Simulation summary

According to WC, CoCrO4 (#63) has a net magnetization of 0.1 Bohr magnetons per atom.
According to vdW-DF2, Zr2VSe6 (C2/m) has a net magnetization of 0.1 Bohr magnetons per atom.
According to DFT-PBEsol, the (101) surface of V3Mo2Pd (P4/mmm) (8.7 Å film) has a net magnetization of 0.2 Bohr magnetons per atom.
According to PBEsol+U, double perovskite MnNiO6Sc2(010) (film 8.0 angstroms in thickness) (remark: not the ground state) has a net magnetization of 0.5 Bohr magnetons per atom.
At the DFT-r2SCAN level, the (001) surface of USb (Fm-3m) (9.1 Å film) shows a net magnetization of 1.5 Bohr magnetons per atom.
In experiments on Fe0.4Ni0.6 (alloy, Fm-3m), the saturation moment per atom is 1.5 μB (magnetisation). At the DFT-HSE06 level, Fe2Ni3 (#12) shows a net magnetization of 1.8 Bohr magnetons per atom.
According to DFT-r2SCAN, Co5Mo (#189) (remark: doubtful) has a net magnetization of 1.1 Bohr magnetons per atom.
At the HISS level, Ba2F2Fe2OSe2(100) (#139) (film 8.2 angstroms in thickness) shows a net magnetization of 0.9 Bohr magnetons per atom.
At the DFT-r2SCAN level, Co3NiPd (#160) shows a net magnetization of 1.3 Bohr magnetons per atom.
At the DFT-r2SCAN level, Hf2In2MnS6 (#12) shows a net magnetization of 0.5 Bohr magnetons per atom.
At the DFT (LDA) level, BiPu2Sb (#123) shows a net magnetization of 2.5 Bohr magnetons per atom.
According to DFT-PBEsol, MgMnSTe (Pmc21) has a net magnetization of 1.2 Bohr magnetons per atom.
According to DFT (LDA), SiU(010) (#62) (film 7.0 angstroms in thickness) has a net magnetization of 0.2 Bohr magnetons per atom.
At the DFT-r2SCAN level, Ni3Pd(110) (#123) (film 5.5 angstroms in thickness) shows a net magnetization of 0.7 Bohr magnetons per atom.
At the DFT-r2SCAN level, Co2Cu2Ni (#12) shows a net magnetization of 0.9 Bohr magnetons per atom.
As measured, PSU (P4/nmm) has a saturation moment per atom of 0.3433 μB (single crystal, 20 K, vibrating-sample magnetometry). According to DFT-r2SCAN, PSU (#129) has a net magnetization of 0.8 Bohr magnetons per atom.